DFT results

## CoPdNi$_{4}$ (Cmmm)
DFT (PBEsol) results
calculated E$_{gap}$: 0.00 eV

## ordered In$_{0.5}$Al$_{0.5}$Y$_{2}$Zn (R-3m)
DFT (PBEsol) results
D(E) averaged from about 0.2 eV below to about 0.2 eV above E$_{F}$: 0.663 states/eV per atom
arithmetic mean of the Voigt and Reuss shear moduli: 39.42 GPa
VRH Young's modulus: 98.95 GPa
C$_{11}$: 133.7 GPa
C$_{12}$: 40.25 GPa
C$_{13}$: 28.65 GPa

## NaLi$_{2}$As (Fm-3m)
HSE12 results
calculated E$_{gap}$: 1.99 eV

## tetragonal zircon BiVO$_{4}$, under uniaxial strain of +1.5% in the [001] direction
DFT (r2SCAN) results
V/N: 14.4 Å³/atom
experiment: unstrained BiVO4 (I41/amd): volume 14.63 Å³/atom (diffraction)

## Ti$_{2}$WZn (Fm-3m)
rev-vdW-DF2 results
D(E) averaged from about 0.2 eV below to about 0.2 eV above E$_{F}$: 0.982 states/eV per atom
mean magnitude of the group velocity on the Fermi surface: 3.006 10⁵ m/s

## InAl$_{2}$P$_{2}$As (I-4m2), under uniaxial strain of -1.2% in the [110] direction
HSEsol results
calculated minimum vertical band gap: 2.392 eV

## ordered Mg$_{0.25}$Cd$_{0.75}$S$_{0.5}$Te$_{0.5}$ (Pm)
PET-OMAD-S (machine-learned potential) results
lowest zone-centre optic mode frequency (negative when imaginary): 26.22 cm^-1

## Cs2KInBr4 (P2/m), at 1.5 GPa
DFT (r2SCAN) results
lowest zone-centre optic mode frequency (negative when imaginary): 13.99 cm^-1
average electronic part of the relative permittivity: 3.132
mean long-wavelength refractive index: 1.770

## AuHg$_{2}$GaTe$_{4}$ (I-42m)
MACE-MPA-0 (machine-learned potential) results
remark: without LO-TO splitting
maximum zone-center phonon frequency (no LO-TO splitting): 159 cm^-1

## L12 MnPt$_{3}$ (Pm-3m)
SCAN results
magnetic moment per atom: 1.14 Bohr magnetons per atom
experiment: saturation moment per atom 1.03 μB (Cu3Au type, 77 K)

## Nb2WHfC4 (Pmmm)
r2SCAN+SOC results
V/N: 11.3 Å³/atom

## NiAs-type NbS, +1.5% biaxial strain parallel to (10-10)
DFT (r2SCAN) results
D(E) averaged from about 0.2 eV below to about 0.2 eV above E$_{F}$: 0.663 states/eV per atom
mean magnitude of the group velocity on the Fermi surface: 5.298 10⁵ m/s
strain energy per atom: 6.023 meV atom⁻¹
half-trace of the in-plane stress tensor (compression negative): 4.222 GPa

## ordered In$_{0.125}$Al$_{0.875}$As$_{0.625}$P$_{0.375}$ (R3m)
PET-OMat-S+D3(BJ) (machine-learned potential) results
remark: without LO-TO splitting
maximum zone-center phonon frequency (no LO-TO splitting): 450 cm^-1

## CuGaTe$_{2}$ (R-3m)
hybrid DFT (HSE06) results
D(E) averaged from about 0.2 eV below to about 0.2 eV above E$_{F}$: 0.461 states/eV per atom
mean magnitude of the group velocity on the Fermi surface: 7.269 10⁵ m/s

## La2AlGa (Amm2)
hybrid DFT (HSE06) results
V/N: 29.1 Å³/atom

## CdSe (P42/mnm), +2.4% shear strain between [110] and [001]
TASK results
calculated E$_{gap}$: 2.12 eV
experiment: unstrained CdSe (hexagonal): band gap 1.75 eV (A valence band)

## Rb$_{2}$CaCl$_{2}$I$_{2}$ (I4/mmm), 3 GPa
HSE06+BSE results
589 nm refractive index with excitonic contributions included: 1.954

## CaLa$_{3}$Cd$_{4}$Si$_{4}$ (C2/m)
MACE-MPA-0 (machine-learned potential) results
V/N: 24.8 Å³/atom

## Cd$_{5}$HgTe$_{6}$ (P31m)
r2SCAN+D3(BJ)-ATM results
calculated minimum vertical band gap: 0.932 eV

## ordered Sc$_{0.5}$Al$_{0.5}$N (Pmc2$_{1}$)
PET-MAD-S 1.6 (machine-learned potential) results
remark: doubtful: it relaxed to a cell whose proportions differ from the given one's by over 8%
mean κ$_{lat}$ (T = 300 K): 50.64 W m⁻¹ K⁻¹
lattice thermal conductivity (κ$_{xx}$ + κ$_{yy}$ + κ$_{zz}$)/3 at 300 K with one isotope per element: 50.66 W m⁻¹ K⁻¹

## Cs$_{2}$MgGeTe$_{4}$ (I-42m)
HISS results
V/N: 38.6 Å³/atom

## NaTaO3 (R-3)
DSH results
calculated minimum vertical band gap: 8.135 eV
experiment: NaTaO3 (perovskite, Pnma): band gap 4.0 eV (powder, solid-state synthesis at 850 °C)

## Ti3MoAl2 (P4/mmm), on the lattice of Ti3MoGa2
HISS results
calculated E$_{gap}$: 0.00 eV

## Sr$_{2}$CaGaN$_{3}$ (P4/mmm), sheared by +1.8% between the [110] and [001] axes
DFT (PBEsol) results
remark: without LO-TO splitting
maximum zone-center phonon frequency (no LO-TO splitting): 808 cm^-1

## Ba$_{4}$PI$_{5}$ (C2/m)
r2SCAN0 results
calculated E$_{gap}$: 3.32 eV

## SrZn$_{2}$O$_{3}$ (Immm)
MACE-MPA-0 (machine-learned potential) results
remark: without LO-TO splitting
maximum zone-center phonon frequency (no LO-TO splitting): 515 cm^-1

## KTaO$_{2}$ (P6$_{3}$/mmc)
hybrid DFT (HSE06) results
calculated minimum vertical band gap: 1.989 eV

## CaLa2Te3 (P-3m1)
DFT (r2SCAN) results
D(E) averaged from about 0.2 eV below to about 0.2 eV above E$_{F}$: 0.494 states/eV per atom
isotropically averaged Drude plasma energy: 2.905 eV
basal-plane Drude plasma energy ħω_p: 3.423 eV
Drude plasma energy ħω_p along the c axis: 1.369 eV
mean ρ$_{0}$ × λ over crystal directions: 29.52 10⁻¹⁶ Ω m²
ρλ figure of merit for basal-plane transport: 21.69 10⁻¹⁶ Ω m²

## LaZnPO (R-3m), under uniaxial strain of -1.5% in the [11-20] direction
DFT (PBEsol) results
strain energy per atom: 1.907 meV atom⁻¹
σ (uniaxial, tension positive): -2.276 GPa

## InGa2PSb2 (I-4m2)
hybrid DFT (HSE06) results
calculated minimum vertical band gap: 0.553 eV

## scheelite-type BiAsO$_{4}$
DFT (PBEsol) results
V/N: 12.6 Å³/atom
experiment: volume 12.58 Å³/atom (diffraction)

## FeAu$_{5}$ (Cmmm), at the lattice parameters of PdAu$_{5}$
PET-OMat-S (machine-learned potential) results
lowest zone-centre optic mode frequency (negative when imaginary): 57.84 cm^-1